Computed values

We ran Stillinger-Weber (force field) on Zn2SeS (Pmn21) and found that its atomic volume is 21.4 Å³ per atom. When Ga(Au) in pyrite-type gold diantimonide (1 of 8 replaced) is calculated with MACE-MPA-0 (machine-learned potential), the substitution energy E_sub is 0.51 eV. In the lab, TiO2 (P42/mnm) shows a volume of 10.41 Å³/atom (diffraction). When TiO2 (Pnma) is calculated with Buckingham (force field) (remark: doubtful: it relaxed to a cell whose proportions differ from the given one's by over 8%), the atomic volume is 17.1 Å³ per atom. We ran WC on In(Ge) in AlTi4GeC2 (P-6m2) (1 of 4 replaced) (remark: doubtful: it includes the strain energy of another functional's geometry) and found that its substitution energy E_sub is 0.85 eV.